Calculated properties

Ac2NI3 in C2/m was studied in vdW-DF-cx, where its formation energy equals -1.57 eV/atom.

O6SiW2 in No. 160 was studied in r²SCAN, where its density equals 6.86 g/cm³, its energy above competing phases equals 133 meV/atom and its cohesive energy equals 6.46 eV/atom.

CoPd11Tl12 in Fmmm was studied in r²SCAN, where its computed band gap equals 0.00 eV.

BGaN2 in No. 6 was studied in r²SCAN, where its density equals 4.42 g/cm³ and its cohesive energy equals 5.35 eV/atom.

LaMo2O6 in No. 4 was studied in r2SCAN+U, where its volume equals 14.0 Å³/atom.

Within r2SCAN+rVV10, CsH in No. 221 is found to have a volume of 26.6 Å³/atom. Experimentally, CsH (Fm-3m) has a volume of 32.40 Å³/atom (diffraction).

YMnNi4 in F-43m was studied in r²SCAN, where its volume equals 13.6 Å³/atom.

Within r2SCAN+rVV10, CN2Y4 in No. 91 is found to have a formation energy of -1.30 eV/atom.

Within r2SCAN+U+rVV10, AsO3Ti in No. 2 is found to have a density of 4.15 g/cm³ and an energy above competing phases of 175 meV/atom.

ErMo3 in No. 11 was studied in r²SCAN (remark: 4f moments left out), where its largest atomic moment equals 0.15 μB, its magnetisation equals 0.00 T and its size of the spin polarisation at Fermi level equals 2 %.

Within r2SCAN+rVV10, BiMnRhSe4 in No. 12 is found to have a density of 7.52 g/cm³, an energy above competing phases of 58 meV/atom and a cohesive energy of 3.79 eV/atom.

Within r2SCAN+rVV10, FeGeS2 in No. 11 is found to have a density of 3.81 g/cm³, an energy above competing phases of 119 meV/atom and a cohesive energy of 4.10 eV/atom.

Within r²SCAN, La5Cu4GaAl15 in P1 is found to have a net magnetic moment of 0.00 μB/atom.

Within r2SCAN+U, TiV3O8 in P1 is found to have a bulk modulus of 169 GPa.

Within PBEsol+DMFT at 600 K, Mg5Mn3O8 in R-3m (double counting: following, bands: pbesol, kelvin: 600) is found to have a magnetic ions' share of the states at the poorer edge of the gap by DMFT, taken as 0 if there is no gap or a wide band sets it of 0.00 %.

Within PET-OMat, harmonic, on a structure that the potential relaxed and DFT didn't, Nd2PbPd in No. 14 is found to have a lowest optical phonon at Γ (negative if imaginary) by a learned potential of 26 cm⁻¹, a highest phonon at Γ without the LO shift by a learned potential of 141 cm⁻¹, a lowest phonon among the waves that double the cell (negative if imaginary) by a learned potential of 13 cm⁻¹, a most imaginary phonon (negative, or 0 if there is none) by a learned potential of 0 cm⁻¹, a top of the phonon spectrum by a learned potential of 141 cm⁻¹ and a mean phonon frequency by a learned potential of 81 cm⁻¹.

Within r²SCAN, a (110) slab of MgNa2Pb in No. 63 is found to have a surface energy of 0.35 J/m2.

Within r2SCAN+U, CaFe12O19 in No. 194 is found to have a formation energy of -1.78 eV/atom.

NiMn2Sb2O10 in P42/mnm was studied in r2SCAN+U, where its lead of the best altermagnetic order over the best other equals -1.3 meV per magnetic atom.

Within r²SCAN, FeGe2Mn in No. 191 is found to have a net magnetic moment of 0.02 μB/atom.

Within r2SCAN+DMFT at 600 K with a fixed double counting, Mo4Fe4GeSi3 in Pm (double counting: fixed, bands: r2scan, kelvin: 600) is found to have a magnetic ions' share of the states at the poorer edge of the gap by DMFT, taken as 0 if there is no gap or a wide band sets it of 0.00 %.

Within r2SCAN+rVV10, S3SnTl4 in No. 33 is found to have a bulk modulus of 26 GPa.

Within r²SCAN, V8Ru16ZnGe7 in Fm-3m is found to have a bulk modulus of 258 GPa.

Ga2Mn3Rh4Zr in No. 166 was studied in r²SCAN, where its density equals 9.15 g/cm³, its energy above competing phases equals 24 meV/atom, its cohesive energy equals 4.93 eV/atom and its states at Fermi level equals 0.59 per eV per atom.